{"compound": "rock-salt TlBr", "space_group": "Fm-3m", "experiment": "TlBr (CsCl type, Pm-3m): bulk modulus = 22.4 GPa (300 K, adiabatic)", "method": "PET-OMAD-S (machine-learned potential)", "bulk modulus [GPa]": 22}
{"compound": "D022 VAl3", "space_group": "I4/mmm", "method": "PET-OMAD-S (machine-learned potential)", "bulk modulus [GPa]": 115}
{"compound": "CuCd", "space_group": "P4/mmm", "method": "PBEsol", "bulk modulus [GPa]": 109}
{"compound": "BaSr₃N₂Br₂", "space_group": "Pm", "method": "PET-OMAD-S (machine-learned potential)", "bulk modulus [GPa]": 44}
{"compound": "tetragonal rutile SnO₂", "system": "3 GPa", "experiment": "SnO2 (cassiterite, P42/mnm) at ambient pressure: bulk modulus = 200 GPa (isothermal)", "method": "PBEsol", "bulk modulus [GPa]": 206}
{"compound": "InAlO₃", "space_group": "R3m", "system": "(0001) biaxial strain, ε = +1.2%", "method": "PBEsol", "bulk modulus [GPa]": 186}
{"compound": "Ga₄Sb₃P", "space_group": "P-43m", "method": "PET-OMAD-S (machine-learned potential)", "bulk modulus [GPa]": 54}
{"compound": "L12 PdPt₃", "method": "PET-OMAD-S (machine-learned potential)", "bulk modulus [GPa]": 254}
{"compound": "Zn₂STe", "space_group": "R3m", "method": "PBEsol", "bulk modulus [GPa]": 60}
{"compound": "Cs₂NaBiCl₆", "space_group": "Fm-3m", "method": "PBEsol", "bulk modulus [GPa]": 20}
{"compound": "MgGeO₂", "space_group": "R-3m", "method": "PBEsol", "bulk modulus [GPa]": 136}
{"compound": "Sc2InYN4", "space_group": "Cmmm", "method": "PET-OMat-S (machine-learned potential)", "bulk modulus [GPa]": 168}
{"compound": "YSeH", "space_group": "P-6m2", "system": "+0.8% axial strain in the [11-20] direction", "method": "PBEsol", "bulk modulus [GPa]": 89}
{"compound": "NbMoN₂", "space_group": "Imm2", "method": "PET-MAD-S 1.6 (machine-learned potential)", "bulk modulus [GPa]": 233}
{"compound": "Na", "space_group": "P6₃/mmc", "experiment": "Na (Im-3m): bulk modulus = 6.4 GPa (298 K, isothermal)", "method": "PBEsol", "bulk modulus [GPa]": 8}
{"compound": "ScInN2", "space_group": "P4/mmm", "system": "1 + 1 superlattice", "method": "r2SCAN", "bulk modulus [GPa]": 198}
{"compound": "stishovite (SiO₂)", "space_group": "P4₂/mnm", "system": "2 GPa", "experiment": "SiO2 (P42/mnm) at ambient pressure: bulk modulus = 308 GPa (Brillouin scattering)", "method": "PBEsol", "bulk modulus [GPa]": 302}
{"compound": "SrSi₂", "space_group": "P6/mmm", "experiment": "SrSi2 (SrSi2 type, P4332): bulk modulus = 50.3 GPa", "method": "PBEsol", "bulk modulus [GPa]": 56}
{"compound": "NiH", "space_group": "Fm-3m", "experiment": "bulk modulus = 191 GPa (gamma2, fcc metal lattice with octahedral H (rocksalt), powder, 300 K, x-ray diffraction equation of state)", "method": "PBE", "bulk modulus [GPa]": 200}
{"compound": "MoAl5", "space_group": "P6322", "method": "PBEsol", "bulk modulus [GPa]": 127}
{"compound": "TiPt₂Al", "space_group": "P4mm", "method": "r2SCAN", "bulk modulus [GPa]": 174}
{"compound": "rock-salt TiC", "space_group": "Fm-3m", "experiment": "bulk modulus = 240 GPa", "method": "PBEsol", "bulk modulus [GPa]": 267}
{"compound": "rock-salt RbBr", "experiment": "bulk modulus = 13 GPa (NaCl structure, 298 K, adiabatic)", "method": "PBEsol", "bulk modulus [GPa]": 14}
{"compound": "bcc Bi", "experiment": "Bi (R-3m): bulk modulus = 34.2 GPa (at 4.2 K, from ultrasonic wave velocities, on a single crystal)", "method": "PBEsol", "bulk modulus [GPa]": 59}